First-principles data

1. Ag₂GeS₃ [Imm2]: HSE06 theoretical bandgap 0.92 eV; vs experimental value: Ag2GeS3 (Cmc21): optical gap = 2.04 eV (extrapolated as for an indirect gap, at an unstated temperature, by diffuse reflectance, on a polycrystalline sample)
2. AlZn₃Ca₂ (101̄0) [P6₃/mmc], 14.5 Å film: PBEsol vacuum work function 2.88 eV
3. InGaAlAs3 [P3m1], Sn substituting for As (next to 1 Al and 3 Ga), 1 in 12: HSE06 theoretical largest E_g near the Fermi energy 0.625 eV, theoretical electronic gap between occupied and empty levels 0.000 eV
4. ordered Sr₀.₅Ca₀.₅Si₂ (100) [I4̄m2], 6.5 Å film: LDA vacuum work function 3.32 eV
5. SnPo (110) [F4̄3m], 7.6 Å film: HSE06 theoretical bandgap 0.71 eV
6. CaSrGe [P4/nmm]: PBEsol heat of formation -0.59 eV per atom
7. Co3NiO8 [R-3m], sheet, 1 layer: r²SCAN (remark: doubtful: the cells may be in different spin or electronic states, so their differences needn't come from the stated change) largest single-site spin moment (m_max) 0.933 μB
8. ordered In₀.₅Ga₀.₅S₀.₅Se₀.₅ (100) [P2/m], 9.4 Å film: EV93 vacuum work function 4.22 eV
9. PtNi2CuAl4 [P4mm], (110) surface, 10.3 Å film: SG4 D(E) averaged from about 0.2 eV below to about 0.2 eV above E_F 0.376 states/eV per atom
10. Zr4BN2 [P21/m], As substituting for N, 1 in 8: MVS D(E) averaged from about 0.4 eV below to about 0.4 eV above E_F 0.397 states/eV per atom
11. AlNb₄C₂As [P6̄m2], point defect Al_As×, 32-atom cell: r²SCAN D(E) averaged from about 0.4 eV below to about 0.4 eV above E_F 0.348 states/eV per atom
12. Al₇Co₂Fe₂ (010) [C2/m], 11.1 Å film: HSE06 (remark: doubtful: it includes the strain energy of another functional's geometry) surface formation energy 1.87 J/m²
13. In₄PtPd₃ [Im3̄m]: r2SCAN-L atomic volume 17.9 Å³ per atom
14. Sc3RhAl3Si2 [P-62m], (10-10) surface, 17.1 Å film: r2SCAN+rVV10 theoretical bandgap 0.00 eV
15. CoCuS₂ [P2₁/m]: r²SCAN Θ_D (elastic) 363.3 K
16. ZnRhY [P31m]: LDA D(E) averaged from about 0.4 eV below to about 0.4 eV above E_F 0.512 states/eV per atom